compound & space group & case & method & remark & result & lab value \\
\hline
BeBrCl & Ima2 & [001] axis strained uniaxially by -2% & r2SCAN+D3(BJ) & - & volume per atom 24.1 A^3/atom & - \\
Hg$_2$STe & P$\bar{4}$m2 & ε$_{biax}$ = +1% in the (001) plane & r2SCAN & - & length of lattice vector a 4.478 Å; c-axis length 6.132 Å; ρ 7.575 g/cc; mean nearest-neighbour (NN) spacing 2.669 Å; shortest S–X distance (X in the first shell) 2.621 Å; d$_{max}$ from S to its first coordination shell 2.621 Å & - \\
W$_3$MoS$_2$Se$_6$ & P3m1 & +1.6% (0001) biaxial strain, out-of-plane dimension fixed & PBE+D3(BJ) & - & E$_{strained}$ − E$_{unstrained}$ 7.163 meV per atom; average in-plane normal stress (+ tensile, − compressive) 3.747 GPa & - \\
MnZn3 & P4/mmm & -0.8% biaxial strain in the (001) plane & SevenNet-0 (machine-learned potential) & - & volume per atom 13.7 A^3/atom & unstrained MnZn3 (Pm-3m): volume = 14.38 Å³/atom (diffraction) \\
fcc potassium & - & - & r2SCAN+D4 & - & B$_0$ 4 GPa & K (Im-3m): bulk modulus = 3.2 GPa (300 K) \\
Ru2CuNi & Pmmm & +1.5% biaxial strain in the (001) plane & PW91 & - & density of states N(E) averaged over approximately E$_F$ ± 0.2 eV 1.139 states/eV per atom; average Fermi velocity 3.392 10⁵ m/s & - \\
EuGeN2 & P3m1 & +2% biaxial strain in the (0001) plane & PBEsol & - & density of states N(E) averaged over approximately E$_F$ ± 0.2 eV 0.964 states/eV per atom; average Fermi velocity 0.941 10⁵ m/s; spin polarization near the Fermi level 85.63 %; largest atomic spin magnetic moment 6.351 Bohr magnetons; E$_{strained}$ − E$_{unstrained}$ 3.167 meV per atom; average in-plane normal stress (+ tensile, − compressive) 1.567 GPa & - \\
Cd$_2$MgSe$_3$ & P3m1 & uniaxial strain ∥ [1$\bar{1}$00]: +4.5%, transverse dimensions constant & PBE & - & theoretical lowest direct bandgap 0.895 eV & - \\
alpha-sodium metavanadate & C2/c & ε$_{biax}$ = -2% in the (001) plane & PBE & - & length of lattice vector a 10.61 Å; lattice constant b 9.592 Å; c-axis length 5.994 Å; ρ 2.815 g/cc; mean nearest-neighbour (NN) spacing 1.825 Å; shortest Na–X distance (X in the first shell) 2.328 Å & NaVO3 (C2/c): a = 10.543, b = 9.458, c = 5.876 Å (powder XRD, on the paper's own axes); unstrained NaVO3 (α, monoclinic, C2/c): density = 2.91 g/cm³ (single crystal, directly measured) \\
SbAlPAs & P3m1 & - & MACE-MPA-0 (machine-learned potential) & without LO-TO splitting & highest phonon wavenumber at q = 0 (without LO–TO splitting) 454 cm-1 & - \\
WMoS2Se2 & P-3m1 & -1% uniaxial strain along [1-100] & GFN1-xTB (tight binding) & doubtful: it relaxed to a cell whose proportions differ from the given one's by over 8% & hole effective mass (harmonic mean over directions) 0.949 m_e; E$_{strained}$ − E$_{unstrained}$ 0.919 meV per atom; uniaxial stress (tension positive) -1.626 GPa & - \\
Al$_2$Cu & P$\bar{3}$m1 & ε$_{biax}$ = +2.4% in the (0001) plane & RPBE & - & density of states N(E) averaged over approximately E$_F$ ± 0.2 eV 0.246 states/eV per atom & - \\
CuIn5S4Se4 & Cmm2 & - & PET-OMat-S+D3(BJ) (machine-learned potential) & - & formation energy per atom -0.54 eV atom⁻¹ & - \\
CdSiCS & P3m1 & - & MACE-MPA-0 (machine-learned potential) & without LO-TO splitting & highest phonon wavenumber at q = 0 (without LO–TO splitting) 697 cm-1 & - \\
Ca$_5$Ga$_2$As$_6$ & Pbam & +2.4% (100) biaxial strain, out-of-plane dimension fixed & PBEsol & - & E$_{strained}$ − E$_{unstrained}$ 10.68 meV per atom; average in-plane normal stress (+ tensile, − compressive) 2.980 GPa & - \\
RePtS$_2$Te$_2$ & Imm2 & ε$_{biax}$ = -2% in the (100) plane & PBEsol & - & length of lattice vector a 6.956 Å; lattice constant b 7.444 Å; c-axis length 10.36 Å; ρ 8.678 g/cc; mean nearest-neighbour (NN) spacing 2.453 Å; shortest Re–X distance (X in the first shell) 2.320 Å & - \\
Ti$_2$Fe$_4$SnC & P4/mmm & -3.6% (100) biaxial strain, out-of-plane dimension fixed & LDA & - & mean nearest-neighbour (NN) spacing 2.309 Å; shortest Fe–X distance (X in the first shell) 2.265 Å; d$_{max}$ from Fe to its first coordination shell 2.734 Å & - \\
AgAuBr$_2$ & P3m1 & - & PET-OMat-S+D3(BJ) (machine-learned potential) & - & formation energy per atom -0.21 eV atom⁻¹ & - \\
hcp aluminum & - & - & PBE+D3(BJ) & - & ρ 2.822 g/cc; mean nearest-neighbour (NN) spacing 2.794 Å; length of lattice vector a 2.794 Å; c-axis length 4.698 Å; average nearest-neighbor distance at the 12-coordinate Al site 2.822 Å & Al (fcc, Fm-3m): density = 2.7 g/cm³ \\
PbGe$_2$SnTe$_5$ & P3m1 & P3m1 ordering, 20% unlike pairs & PBE & - & density of states N(E) averaged over approximately E$_F$ ± 0.4 eV 0.474 states/eV per atom & - \\
SnSi$_3$C$_4$ & P$\bar{4}$3m & - & LDA & - & lowest zone-center optical phonon frequency (negative if imaginary) 232.9 cm-1 & - \\
C3Hf3N8 & Imm2 & - & r2SCAN & - & density of states N(E) averaged over approximately E$_F$ ± 0.4 eV 0.096 states/eV per atom & - \\
wurtzite beryllium oxide & P6$_3$mc & - & PBEsol & - & volume per atom 6.9 A^3/atom & volume = 6.90 Å³/atom (diffraction) \\
HfZrN$_2$ & P$\bar{6}$m2 & - & optB86b-vdW & - & lowest zone-center optical phonon frequency (negative if imaginary) 155.3 cm-1 & - \\
Ta$_6$ZrSiC$_4$ & P$\bar{6}$m2 & using the Ta$_6$AlSiC$_4$ cell parameters & PBE & - & mean nearest-neighbour (NN) spacing 2.290 Å; average nearest-neighbor distance at the 12-coordinate Zr site 3.092 Å & - \\
AlBN$_2$ & R3m & - & LDA & doubtful: it includes the strain energy of another functional's geometry & formation energy per atom -1.30 eV atom⁻¹ & - \\
Al3B5N8 & Pmm2 & at 1 GPa & rev-vdW-DF2 & doubtful & hole effective mass (harmonic mean over directions) 1.106 m_e & - \\
rock-salt SrO & Fm-3m & at 8 GPa & PBE & - & volume per atom 16.2 A^3/atom & SrO (Fm-3m) at ambient pressure: volume = 17.19 Å³/atom (298 K, diffraction) \\
Cd$_2$SSe & P$\bar{4}$m2 & [100] axis strained uniaxially by +1% & HSE06@PBE & - & theoretical bandgap 1.49 eV & - \\
rock-salt tantalum carbide & Fm$\bar{3}$m & - & PBEsol & - & volume per atom 11.0 A^3/atom & volume = 11.04 Å³/atom (diffraction) \\
cubic PbTiO3 & Pm-3m & - & PBE & - & B$_0$ 181 GPa & PbTiO3 (P4mm): bulk modulus = 81.56 GPa \\
BiTe & Fm-3m & - & PBEsol & without LO-TO splitting & highest phonon wavenumber at q = 0 (without LO–TO splitting) 104 cm-1 & BiTe (P-3m1): highest zone-centre phonon = 128 cm⁻¹ (film, Raman at room temperature) \\